Calculated properties

ordered Sn₀.₅Si₀.₅O₂ (space group Cmmm), -1% uniaxial deformation along [001]
functional: DFT-PBEsol
volume per atom: 9.9 Å3/atom

Al3GaO6 (space group R32), R32 order with 46% unlike pairs
functional: DFT-PBE
volume per atom: 9.0 Å3/atom

CrMnTe₂ (space group Imm2)
functional: MACE-MPA-0 (machine-learned potential)
wavenumber of the lowest-lying optical phonon at the Brillouin zone centre (negative if imaginary): 57.90 1/cm

ordered Hf₀.₅Zr₀.₅O₂ (space group Pc)
functional: mBJ
harmonic mean of the directional hole effective masses: 2.078 m_0

gamma-molybdenum monocarbide (space group P6̄m2), at p = 3 GPa
functional: RPBE
remark: without LO-TO splitting
highest phonon wavenumber at q = 0 (without LO–TO splitting): 598 1/cm

ordered Ga₀.₂₅Al₀.₇₅N (space group Cm), (001) in-plane biaxial strain of +1.2%
functional: DFT-PBEsol
energy difference ΔE with respect to the unstrained lattice: 3.494 meV atom⁻¹
mean in-plane stress (negative in compression): 4.418 GPa

NaVS₂ (space group C2/m), (001) in-plane biaxial strain of +4.5%, no out-of-plane cell relaxation
functional: DFT-PBE
total magnetic moment per atom: 0.00 μB/atom

Ca₂ZrTiO₆ (space group P4mm)
functional: DFT-PBEsol
bulk modulus K: 109 GPa

HfSiO4 (space group R-3m)
functional: DFT-PBEsol
volume per atom: 9.2 Å3/atom
measured: HfSiO4 (I41/amd): volume = 10.73 Å³/atom (diffraction)

AgCuAl₂ (space group Cm), +0.8% uniaxial deformation along [001]
functional: vdW-DF
computed VBM–CBM gap: 0.00 eV

MgLa2O4 (space group I4/mmm), +1.6% biaxial strain in the (001) plane, other dimensions held
functional: LDA (VWN)
remark: doubtful
harmonic mean of the directional hole effective masses: 1.932 m_0

GeSiN₂O (space group Cm), under uniaxial strain of +1.5% in the [100] direction, other dimensions fixed
functional: DFT-PBEsol
mean distance to the closest neighbouring atom: 1.724 angstrom
shortest N–neighbor distance in the first coordination shell: 1.725 angstrom
longest N bond length in the first coordination shell: 1.850 angstrom